| Compound | Space group | System | expt. | Theory | Calculated band gap [eV] |
|---|---|---|---|---|---|
| nickel monosilicide | - | slab model of the (001) surface, ~14 Å thick, outermost Ni replaced by Co | - | DFT-LDA | 0.00 |
| Si2GeN4 | Imma | - | - | DFT (PBEsol) | 1.76 |
| ordered Al0.5Ga0.5As0.25P0.25Sb0.5 | Pm | - | - | PBE+D3 | 0.00 |
| MgGeN2 | R3m | - | MgGeN2 (Pna21): band gap 4.28 eV (film, optical transmittance) | DFT (PBEsol) | 0.20 |
| MgZn2O3 | P3m1 | - | MgZn2O3 (alloy, P63mc): band gap 3.99 eV (film, optical transmission) | DFT-LDA | 1.30 |
| lanthanum tantalate (0 1 0) | C2/c | 11.4 Å thick film | - | DFT (PBEsol) | 3.90 |
| CuPt-ordered Ga2PAs | R3m | (11-20) surface, 4.0 Å film | bulk Ga2PAs (alloy, F-43m): band gap 2.0 eV (300 K) | DFT (PBE) | 1.75 |
| CuPt-ordered Ga0.5Al0.5As (11-20) | R3m | 4.1 Å thick film | - | DFT-LDA | 1.66 |